With r2SCAN meta-GGA, we obtain for AgLiPb2S3 (space group Cm, monoclinic) (constrained to the NaLiPb2S3 lattice) a bulk modulus K of 22 GPa.

With DFT (PBEsol), we obtain for Li2NbTe4V (space group P-6m2, hexagonal) a bulk modulus K of 55 GPa.

Calculations on Al5CoPt4 (space group P4/mmm, tetragonal) (constrained to the Rh4CoAl5 lattice) with DFT (PBEsol) yield a bulk modulus K of 274 GPa.

With PET-OMat-S (machine-learned potential), we obtain for Fe2NbPd8 (space group C2/m, monoclinic) a bulk modulus K of 160 GPa.

Calculations on MgO4Sr3 (space group Pm-3m, cubic) with r2SCAN meta-GGA yield a bulk modulus K of 103 GPa.

With DFT (PBEsol), we obtain for Mo3Ru3AgAl (space group Pmm2) a bulk modulus K of 240 GPa.

With MACE-MPA-0 (machine-learned potential), we obtain for Co4NbTi (space group F-43m, cubic) a bulk modulus K of 203 GPa.

Calculations on PuTl3 (space group Pm-3m, cubic) with DFT-LDA yield a bulk modulus K of 66 GPa.

Calculations on AsGeZr3 (space group Cmcm, orthorhombic) with HSE06 hybrid DFT yield a bulk modulus K of 120 GPa.

Calculations on Ge2Hf2Ni4Si2Zr (space group Immm, orthorhombic) with PET-OMat-S (machine-learned potential) yield a bulk modulus K of 159 GPa.

With MACE-MPA-0 (machine-learned potential), we obtain for Al4As4InP (space group Imm2, orthorhombic) a bulk modulus K of 78 GPa.

With DFT (PBEsol), we obtain for cubic CsHgCl3 (space group Pm-3m) a bulk modulus K of 35 GPa.

Calculations on face-centered cubic Rn with HSE06+D3 yield a bulk modulus K of 2 GPa.

Calculations on MoCu3RuNi3 (space group Cm) with SevenNet-0 (machine-learned potential) yield a bulk modulus K of 199 GPa.

With r2SCAN meta-GGA, we obtain for KSbTe2 (space group R3m, rhombohedral) (constrained to the RbSbTe2 lattice) a bulk modulus K of 22 GPa.

With r2SCAN meta-GGA, we obtain for Nb3Al (triniobium aluminide) (space group P4/mmm, tetragonal) a bulk modulus K of 165 GPa. Measurements on Nb3Al (Pm-3n) find a bulk modulus of 177 GPa (powder).

Calculations on Co6FeNi (space group Cmmm, orthorhombic) with r2SCAN meta-GGA yield a bulk modulus K of 207 GPa.

With PET-MAD-S 1.6 (machine-learned potential), we obtain for AgAlGeS4 (space group P1, triclinic) a bulk modulus K of 33 GPa.

Calculations on wurtzite cadmium telluride (space group P63mc, hexagonal) with PET-MAD-S 1.6 (machine-learned potential) yield a bulk modulus K of 38 GPa. Experimentally, CdTe (zincblende, F-43m) has a bulk modulus of 44.5 GPa.

With r2SCAN meta-GGA, we obtain for Mo2W5 (space group R-3m, rhombohedral) (constrained to the Ta2W5 lattice) a bulk modulus K of 265 GPa.

With DFT (PBEsol), we obtain for Cl4I2Rb2Te (space group I4/m, tetragonal) (constrained to the Cs2TeCl4I2 lattice) a bulk modulus K of 8 GPa.

Calculations on AlInS8W2 (space group C2/m, monoclinic) (C2/m chemical order, 100% hetero-pairs) with SevenNet-0 (machine-learned potential) yield a bulk modulus K of 61 GPa.

Calculations on C2Ga2Ta5Ti (space group Amm2, orthorhombic) with DFT (PBEsol) yield a bulk modulus K of 221 GPa.

Calculations on Au2CuTa3Zn6 (space group Cmmm, orthorhombic) with r2SCAN meta-GGA yield a bulk modulus K of 152 GPa.

Calculations on AlFeH6K (space group P312, trigonal) with DFT (PBEsol) yield a bulk modulus K of 49 GPa.

Calculations on CaF6Mn (space group C2/m, monoclinic) with PET-OMat-S+D3(BJ) (machine-learned potential) yield a bulk modulus K of 19 GPa.

With r2SCAN meta-GGA, we obtain for CdCo4In3 (space group P4/mmm, tetragonal) (constrained to the Co4ZnIn3 lattice) a bulk modulus K of 192 GPa.

With MACE-MPA-0 (machine-learned potential), we obtain for As2BaMnO8 (space group C2/m, monoclinic) a bulk modulus K of 56 GPa.

Calculations on AsC2OZr4 (space group R-3m, rhombohedral) with SevenNet-l3i5 (machine-learned potential) yield a bulk modulus K of 191 GPa.

With DFT (PBEsol), we obtain for Au3GeLa4 (space group Pmm2, orthorhombic) a bulk modulus K of 71 GPa.

Calculations on C18H14N2O2Se2 (space group P21/c, monoclinic) with SevenNet-0+D3(BJ) (machine-learned potential) yield a bulk modulus K of 18 GPa.

With PET-OMat-S (machine-learned potential), we obtain for Hf2CoAl4 (space group Cm) a bulk modulus K of 103 GPa.